Computed values

* CrN (Pmmn): DFT (r2SCAN) plasma frequency 2.71 eV, rms Fermi velocity 2.90 ×10⁵ m/s, resistivity times mean free path 20.7 ×10⁻¹⁶ Ω m², lowest plasma frequency 2.31 eV, highest plasma frequency 3.18 eV, resistivity times mean free path along best axis 15.0 ×10⁻¹⁶ Ω m²
* Ti4O7 (#12): r²SCAN+U volume 12.7 Å³ per atom [expt.: Ti4O7 (P-1): volume 10.60 Å³/atom (diffraction)]
* PdSnSe (Pca21): DFT (r2SCAN) plasma frequency 0.61 eV, rms Fermi velocity 2.67 ×10⁵ m/s, resistivity times mean free path 400 ×10⁻¹⁶ Ω m², lowest plasma frequency 0.57 eV, highest plasma frequency 0.63 eV, resistivity times mean free path along best axis 350 ×10⁻¹⁶ Ω m²
* CrBrCl2 (C2/m): r²SCAN+U+rVV10 electron mass within layers 4.2 m_e, electron density of states mass 3.0 m_e, effective density of conduction states at 300 K 1.3e+20 per cm³, distance to the next conduction band of its spin 0.01 eV, distance to the conduction bottom of the other spin 1.08 eV, hole mass 3.1 m_e